DFT results

crystal; symmetry; system; observed; method; remark; result
NaMgSb; #129; (001)-plane biaxial strain: -3.6%; -; SevenNet-l3i5 (machine-learned potential); without LO-TO splitting; highest zone-center phonon frequency 230 cm-1
BiAlO3; #25; 12 GPa; -; DFT-PBEsol; -; density of states within about 0.2 eV of the Fermi level 0.359 states/eV per atom
hafnium tetrachloride; #13; -; -; vdW-DF-cx; doubtful; hole mass (harmonic mean over directions) 1.775 m_e
NaCo3Ge2; #191; -; -; DFT-PBE; -; largest spin moment on one atom 0.740 μB
WCrCuAl5; #123; -; -; DFT-PBE; doubtful; density of states within about 0.2 eV of the Fermi level 0.154 states/eV per atom
SiGe; P3m1; -; Si0.5Ge0.5 (diamond-type random alloy, Fd-3m): highest zone-centre phonon = 490 cm⁻¹ (film, 300 K, Raman scattering); DFT-PBE; without LO-TO splitting; highest zone-center phonon frequency 458 cm-1
BaSrMn2O6; #187; [1-100] axis strained uniaxially by +1.2%; -; DFT-PBE; "not the ground state; doubtful: the gap is so narrow that the bands may be inverted"; mean electron effective mass 0.84 m_e
alpha-molybdenum diboride; -; -; volume = 8.27 Å³/atom (diffraction); PET-OMat-S (machine-learned potential); -; volume 8.8 Å³/atom
Ga2S2Te; #109; (001)-plane biaxial strain: -1.2%; -; DFT-PBEsol; -; "energy relative to the unstrained cell 1.709 meV/atom; mean in-plane stress, positive in tension -0.793 GPa"
PbGe2; #156; -; -; DFT-PBEsol; -; formation energy 0.22 eV/atom
Mg2Mn3AlS8; #166; using the Mg2Mn3AlSe8 cell parameters; -; DFT-PBEsol; -; net magnetic moment 0.86 μB/atom
MnFeCo; #107; -; -; DFT-r2SCAN; -; "density of states within about 0.2 eV of the Fermi level 0.737 states/eV per atom; mean Fermi velocity 3.619 10⁵ m/s; spin polarisation near the Fermi level -40.79 %; largest spin moment on one atom 3.072 μB"
GST124; #119; -; -; LAK; -; volume 33.9 Å³/atom
YSc2In2N5; #8; (001)-plane biaxial strain: +2%; -; r²SCAN+rVV10; -; hole mass (harmonic mean over directions) 0.751 m_e
h-TiAl2; -; [001] axis strained uniaxially by +0.75%; unstrained TiAl2 (Cmmm): volume = 16.09 Å³/atom (diffraction); MEAM (force field); -; volume 16.5 Å³/atom
BaPbF4; #129; -; -; optB88-vdW; -; calculated smallest direct gap 4.246 eV